DFT results

Formula; Symmetry; System; Method; Computed min. direct gap [eV]; expt.
Al3N2P; Imm2; -1.6% biaxial strain in the (001) plane; TASK; 0.234; -
Ga2BP3; P3m1; -; PBEsol; 0.883; -
Cd4S4SeZn; R3m; ε_biax = +3.6% in the (0001) plane; PBEsol+U; 0.826; -
Ga6O12Sr4Te; I-43m; using the Sr4Al6O12Te cell parameters; PBEsol+D3(BJ); 2.371; -
GeO8Ti3; P-4m2; using the Sn3GeO8 cell parameters; HISS+SOC; 4.324; -
Cs3FH2; Immm; ε_biax = +1.5% in the (001) plane; HSE06; 3.800; -
As2BeMgP2Sn2; P1; +3% (001) biaxial strain, out-of-plane dimension fixed; LDA; 0.497; -
Ge4Hf4PdPt3; P-43m; -; DD-r2SCANH; 1.245; -
BaO3Sr2; P-3m1; -; r2SCAN50; 7.241; -
perovskite LaO3Sc; -; ε_biax = -0.8% in the (001) plane; evGW0@PBEsol; 7.175; unstrained LaO3Sc (Pnma): band gap 6.0 eV (onset of optical conductivity)
Ba4O5Pb; I4; ε_biax = +3% in the (001) plane; GW (G₀W₀@HSE06); 4.065; -
BaO3Ti; R-3; using the BaZrO3 cell parameters; DD-r2SCANH; 6.015; unstrained BaO3Ti (tetragonal, P4mm): smallest direct gap 3.13 eV (single crystal, 298 K, from k^2 extrapolation, optical absorption edge)